DFT results

With HSE06+D3, we obtain for tellurite (TeO2) a computed energy band gap of 3.4 eV. Experiment gives TeO2 (Pbca) an optical gap of 3.7 eV (optical absorption).

With HSE06+D3(BJ), we obtain for C5H5NO3 [Pnma] a computed energy band gap of 5.1 eV.

Calculations on monoclinic C7H7NO2Se4 [P2_1/c] (lattice parameters set to C7H7NO2S4 values) with HSE06+D3 yield a computed energy band gap of 2.1 eV.

With optB88-vdW, we obtain for monoclinic Ti4CoNi3Si4 [Pm] a computed energy band gap of 0.0 eV.

Calculations on tetragonal Al2Ni [I4/mcm] with WC yield a computed energy band gap of 0.0 eV.

With TASK, we obtain for hexagonal Ti3Sn (-2% (0001) biaxial strain) a computed energy band gap of 0.0 eV.

With HSE, we obtain for tetragonal BaZnSb2 [P4/nmm] (+2.4% (001) biaxial strain) a computed energy band gap of 0.0 eV.

Calculations on HfPdPb [F-43m] with HSE yield a computed energy band gap of 0.4 eV.

With PBEsol+DMFT, we obtain for tetragonal MnBeZn2S4 [I-42m] (lattice parameters set to MgBeZn2S4 values) a computed energy band gap of 3.2 eV.

Calculations on triclinic C10H8Cl2F2N2Pt [P-1] (under an applied pressure of 1 GPa) with HSE06+D3(BJ) yield a computed energy band gap of 3.7 eV.

Calculations on a nanosheet of Ga2Si2P3Br3 with GW (G0W0@r2SCAN) yield a computed energy band gap of 3.7 eV.

With r2SCAN+D4, we obtain for cubic Zn3CuS4 [P-43m] a computed energy band gap of 0.0 eV.

Calculations on NaAgTa2N4 [P1] (at 4 GPa) with r²SCAN yield a computed energy band gap of 1.8 eV.

Calculations on monoclinic Sn2Mo2Se3Te5 [Cm] (under an applied pressure of 8 GPa) with HSE yield a computed energy band gap of 0.0 eV.

With GW (G0W0@PBEsol), we obtain for body-centered cubic Ar a computed energy band gap of 13.4 eV. As measured, Ar (solid) has a band gap of 14.2 eV (ionization to conduction band bottom).

With HSE, we obtain for La3Al15Zr5O37 [Cc] (on the lattice of La3Al15Ti5O37) (remark: doubtful: the cells may differ in a second way, such as a distortion that only some of them made, so their differences needn't come from the stated change) a computed energy band gap of 5.4 eV.